DFT-PBEsol run on Cd5ZnTe6 (P31m), (10-10) face, film 6.8 angstroms in thickness finished: VBM depth below vacuum = 5.43 eV
MS1 run on Cs2MgCl4 (I4/mmm) finished: formation enthalpy = -2.10 eV/atom
vdW-DF-cx run on LaYCu2O2Te2 (P4mm), neutral Cu-on-Y antisite, 32-atom cell finished: computed maximum bandgap in the neighbourhood of the Fermi energy = 1.342 eV, computed highest occupied to lowest unoccupied eigenvalue gap = 0.000 eV
DFT-PBEsol run on UPO4Cl (Cmcm), S incorporated on the Cl sublattice, substitution level 1/4 finished: lattice parameter a = 5.150 angstrom, b = 11.75 angstrom, unit cell dimension c = 6.958 angstrom, average distance from the dopant site to its 8 nearest neighbors = 2.988 angstrom, relative change in volume per atom = -0.898 %
DFT-r2SCAN run on monoclinic tungsten trioxide (P2_1/c) finished: lattice parameter a = 7.425 angstrom, b = 7.431 angstrom, unit cell dimension c = 10.62 angstrom, lattice parameter β (conventional cell) = 133.4 ° [lab value: a = 7.297, b = 7.528, c = 7.68 Å (monoclinic, powder, P21/n setting, XRD Rietveld refinement, on the paper's own axes)]
DFT-PBEsol run on ordered Ta0.25Nb0.75S2 (Immm) (remark: doubtful: the cell and its end members may not have kept one structure) finished: mixing energy relative to NbS2 and TaS2 in the P42/mnm structure = -2.437 meV atom⁻¹
EAM (force field) run on Ta2Mo3 (R-3m) finished: lowest Γ-point phonon frequency excluding acoustic modes (imaginary reported as negative) = 128.7 cm-1
r²SCAN+D3(BJ) run on Y3Rh9Sn3Si2 (P-62m), neutral Si vacancy, 34 atoms per supercell finished: density of electronic states g(E) within roughly 0.4 eV on either side of the Fermi level = 0.374 states/eV per atom